monoclinic Li2H2OS (Pm); SevenNet-l3i5+D3(BJ) (machine-learned potential) (remark: without LO-TO splitting); highest zone-center phonon 3711 cm-1
tetragonal PbGe (I-4m2); GGA-PBEsol; density 9.316 g/cm³; mean distance to the nearest neighbour 2.917 Å; lattice constant a 5.615 Å; lattice constant c 3.164 Å; mean distance from the Pb site to its 6 nearest neighbours 2.999 Å
chalcopyrite ZnSiAs2; MS2; hole mass (harmonic mean over directions) 0.200 m_e
tetragonal GdRu2Ge2 (I4/mmm), on the lattice of GdFe2Ge2; GGA-PBEsol; density of states within about 0.2 eV of the Fermi level 0.614 states/eV per atom; largest spin moment on one atom 6.803 μB
orthorhombic LaYAl2O6 (Imm2); PBE0@PBE; computed smallest direct gap 6.803 eV
rhombohedral Sb2SeTe2 (R3m), +2% uniaxial strain along [11-20]; PET-OMat-S+D3(BJ) (machine-learned potential); energy relative to the unstrained cell 1.490 meV/atom; uniaxial stress, positive in tension 0.781 GPa
ZrSSe (P63mc); rev-vdW-DF2 (remark: doubtful); density of states within about 0.2 eV of the Fermi level 0.143 states/eV per atom
trigonal CdZnTe2 (P3m1); GGA-PBE; lowest optical phonon at the zone centre (negative if imaginary) 33.72 cm⁻¹
monoclinic Pt3Cd3SnSb (Pm), +1% biaxial strain in the (100) plane; GGA-PBE; lattice constant a 6.603 Å; lattice constant b 3.827 Å; lattice constant c 6.829 Å; density 11.21 g/cm³; mean distance to the nearest neighbour 2.730 Å; shortest distance from Sn to its first shell of neighbours 2.631 Å
YScTa2Ga4As4 (C222), +1% uniaxial strain along [100]; PW91; density of states within about 0.4 eV of the Fermi level 0.436 states/eV per atom
rhombohedral BaCaF2Br2 (R3m); SevenNet-l3i5 (machine-learned potential); formation energy -2.98 eV/atom
B-Ta2O5, +0.75% biaxial strain in the (010) plane; r2SCAN meta-GGA; volume 12.1 Å³/atom [experiment: unstrained Ta2O5 (Pmmm): volume 12.73 Å³/atom (diffraction)]
trigonal RhCo (P3m1); GGA-PBEsol; formation energy 0.08 eV/atom
orthorhombic Hf2ZrAl (Pmm2), -1.6% biaxial strain in the (010) plane; GGA-PBEsol; lattice constant a 3.046 Å; lattice constant b 5.029 Å; lattice constant c 5.208 Å; density 9.891 g/cm³; mean distance to the nearest neighbour 2.975 Å; shortest distance from Zr to its first shell of neighbours 2.977 Å
monoclinic Pt3Zn3Sn2 (Pm), +3.6% shear strain between [010] and [100]; GGA-PBEsol; density of states within about 0.2 eV of the Fermi level 0.323 states/eV per atom; energy relative to the unstrained cell 3.603 meV/atom; shear stress 1.899 GPa
cubic Fe3Au (Pm-3m); EAM (force field) (remark: without LO-TO splitting); highest zone-center phonon 223 cm-1
BiIn2SbTe6, sheet, -1% uniaxial strain along a shortest lattice vector; GGA-PBE (remark: doubtful); ionization potential 5.17 eV
tetragonal InVO4 (I4_1/a), on the lattice of YVO4; HSE06 hybrid DFT; computed band gap 3.04 eV
tetragonal BaCa2PbSe (P4/mmm); MACE-MPA-0 (machine-learned potential); volume 38.7 Å³/atom
NiAs-type VP (P6_3/mmc); r2SCAN meta-GGA (remark: doubtful: a missing or small moment may come from starting with too little spin, or none); formation energy -0.89 eV/atom [experiment: formation enthalpy -1.322 eV/atom (298 K, relative to red phosphorus)]
monoclinic CuZn5O6 (Cm); MACE-MPA-0 (machine-learned potential); bulk modulus 127 GPa
hexagonal InScO3 (P6_3/mmc), on the lattice of InGaO3; GGA-PBE; computed band gap 2.82 eV
monoclinic SrSO3 (P2_1/m); GGA-PBEsol; density 3.999 g/cm³; mean distance to the nearest neighbour 1.752 Å; lattice constant a 4.402 Å; lattice constant b 5.253 Å; lattice constant c 6.265 Å; β of the conventional cell 106.0 ° [experiment: SrSO3 (orthorhombic): density 3.9 g/cm³]
trigonal Zn8S7Se (P3m1), at 10 GPa; Stillinger-Weber (force field); volume 18.7 Å³/atom
trigonal InGa7Te3Se5 (P3m1), +2.25% shear strain between [11-20] and [0001]; PBE+D3(BJ); mean distance to the nearest neighbour 2.530 Å; shortest distance from In to its first shell of neighbours 2.618 Å; longest distance from In to its first shell of neighbours 2.636 Å
monoclinic In4P3As (Cm); r2SCAN meta-GGA; lattice constant a 15.61 Å; lattice constant b 4.204 Å; lattice constant c 7.277 Å; density 4.931 g/cm³; mean distance to the nearest neighbour 2.567 Å; β of the conventional cell 117.8 °
Zn2SSe (P-4m2), +1.5% biaxial strain in the (110) plane, other dimensions held; GLLB-SC; computed band gap 2.43 eV
rhombohedral Ta2MoCo9 (R-3m); GGA-PBEsol; formation energy -0.22 eV/atom
trigonal SnSeTe (P-3m1); DFT-LDA; density of states within about 0.2 eV of the Fermi level 0.466 states/eV per atom
monoclinic SiCO4 (C2); GGA-PBEsol (remark: doubtful); hole mass (harmonic mean over directions) 5.715 m_e
orthorhombic P2Se5 (Fdd2); MACE-MPA-0 (machine-learned potential); formation energy 0.06 eV/atom
HfPtSe4 (P2/m), +1.5% biaxial strain in the (100) plane; rev-vdW-DF2; volume 24.0 Å³/atom